Calculated properties

Calculations on Lu2Pt3Pd3 (Pmmm) with DFT-PBEsol (remark: doubtful: two programs disagree under PBEsol) yield an index of refraction at 193 nm of 1.262. Calculations on Hf3Ru2Ni (I4/mmm, no. 139) (I4/mmm ordering, 67% unlike pairs) with vdW-DF-C09 yield a calculated electronic band gap of 0.00 eV. With DFT-HSE06, we obtain for Ba4Si2N4Br2ICl (P1, no. 1) a formation enthalpy of -1.36 eV/atom. With DFT-r2SCAN, we obtain for CrFe5Pd (R3m, no. 160) (remark: doubtful) a formation enthalpy of 0.17 eV/atom. Calculations on InN (P6_3/mmc, no. 194) with GFN1-xTB (tight binding) yield a mean atomic volume of 15.2 Å^3/atom. When InN (P63mc) is measured, the volume is 15.39 Å³/atom (diffraction). With DFT (LDA), we obtain for C12Cl8N4S2 (C2/m) (at 2 GPa) (remark: doubtful: the gap is so narrow that the bands may be crossed or inverted) a calculated minimum direct band gap of 0.072 eV. With DFT-PBEsol, we obtain for B2 UAs a formation enthalpy of -0.46 eV/atom. Experiment gives UAs (Fm-3m) a formation enthalpy of -234.3 kJ/mol (298.15 K, National Bureau of Standards selected thermochemical value). Calculations on CoCuAl12 (R-3) with DFT-r2SCAN yield a mean atomic volume of 14.8 Å^3/atom. With DFT-r2SCAN, we obtain for half-Heusler YNiSb an incompressibility of 98 GPa. With r2SCAN+SOC, we obtain for NbMo (C2/m, no. 12) a mean atomic volume of 16.7 Å^3/atom. Calculations on BePbN2 (I-42d, no. 122) (in the unit cell of BeGeN2) with DFT-r2SCAN yield a modulus of rigidity (Hill average) of 86.41 GPa, an E_Hill of 240.6 GPa, an elastic modulus C11 of 447.9 GPa, an elastic modulus C12 of 365.8 GPa and an elastic modulus C13 of 326.2 GPa. With DFT-r2SCAN, we obtain for Sn6Ge7Pb3 (Pm) (at 2 GPa) a calculated electronic band gap of 0.00 eV. With ωB97X, we obtain for GeSn3S7Se (R3m) (on the lattice of HfSn3S7Se) a calculated minimum direct band gap of 5.943 eV. With DFT (LDA), we obtain for C7H6N4S3 (P-1, no. 2) (remark: doubtful: it includes the strain energy of another functional's geometry) a formation enthalpy of 0.02 eV/atom. With DFT-PBEsol, we obtain for Ta2Ru3 (C2/m) a density of states within about 0.2 eV of the Fermi energy of 0.957 states/eV per atom. With DFT-PBEsol, we obtain for L12 TaRh3 (Pm-3m, no. 221) a formation enthalpy of -0.62 eV/atom. Calculations on FeTeCl7 (P1, no. 1) with DFT (LDA) yield a net magnetic moment μ of 0.56 Bohr magnetons per atom. Calculations on wolframite InTaO4 (P2/c, no. 13) (under biaxial strain of -1% in the (010) plane) with DFT-r2SCAN yield a d_max from In to its first coordination shell of 2.237 Å and a strain component in the direction normal to (010) of 1.057 %. Calculations on Rb2CuAuI6 (I4/mmm) with DFT (LDA) (remark: doubtful: it includes the strain energy of another functional's geometry) yield a formation enthalpy of -0.91 eV/atom. Calculations on Co2PtPd (Pmmm, no. 47) (in the unit cell of Co2PtCu) with DFT-PBEsol yield a density of states within about 0.2 eV of the Fermi energy of 1.019 states/eV per atom, a mean Fermi speed of 3.495 10⁵ m/s, a spin polarization around the Fermi energy of -62.72 %, a max. atomic spin moment m_s of 1.747 μ_B, a MAE per atom (> 0 for easy axis) of 0.335 meV atom⁻¹ and a MCA energy density (+ easy axis, − easy plane) of 4.489 MJ/m³. Calculations on GaAl4N2As3 (I-4m2, no. 119) (under 12 GPa pressure) with HISS yield a calculated minimum direct band gap of 0.443 eV. Calculations on NOCl (Pnma) with GW (G₀W₀@r2SCAN) yield a calculated electronic band gap of 3.07 eV. With LAK, we obtain for AlO (Imm2) (-1% biaxial strain in the (010) plane) a mean atomic volume of 14.5 Å^3/atom. Calculations on hexagonal La2O3 (P-3m1) (+3% shear strain between [1-100] and [0001]) with TASK (remark: doubtful) yield an effective mass of electrons of 1.54 m0. Calculations on cinnabar (HgS) (P3221) with DFT-r2SCAN (remark: doubtful: it includes the strain energy of another functional's geometry) yield a formation enthalpy of -0.27 eV/atom. In the lab, it shows a formation enthalpy of -13.9 kcal/mol, or -0.3014 eV/atom (red, 298 K). With DFT-r2SCAN, we obtain for Pt5LiAg2 (I4/mmm, no. 139) (under biaxial strain of -3% in the (001) plane) a lattice parameter a of 3.794 Å, a unit-cell edge length c of 16.49 Å, a density ρ of 16.76 g/cm3, an average nearest-neighbor distance ⟨d_NN⟩ of 2.683 Å, a minimum first-shell coordination distance d_min of Ag of 2.683 Å and a d_max from Ag to its first coordination shell of 2.919 Å. Calculations on Au2C2N2TeSe (P3m1) with MACE-MPA-0 (machine-learned potential) yield a formation enthalpy of 0.38 eV/atom. With DFT-HSE06, we obtain for LaNiSb (P6_3/mmc, no. 194) a density of states within about 0.2 eV of the Fermi energy of 0.216 states/eV per atom. Calculations on Zn3Bi2S2Cl8 (C2/m, no. 12) with SevenNet-l3i5+D3(BJ) (machine-learned potential) yield an incompressibility of 36 GPa. With DFT-PBEsol, we obtain for NbC (Fm-3m, no. 225) (in the unit cell of HfC) an incompressibility of 198 GPa. Experiment gives unstrained NbC (Fm-3m) a bulk modulus of 300 GPa (ultrasonic). With DFT-HSE06, we obtain for HfSTe (R-3m, no. 166) (under 8 GPa pressure) a calculated electronic band gap of 0.00 eV. Calculations on Sr3RuO6 (C2/m, no. 12) with DFT (LDA) (remark: doubtful: it includes the strain energy of another functional's geometry) yield a formation enthalpy of -2.58 eV/atom.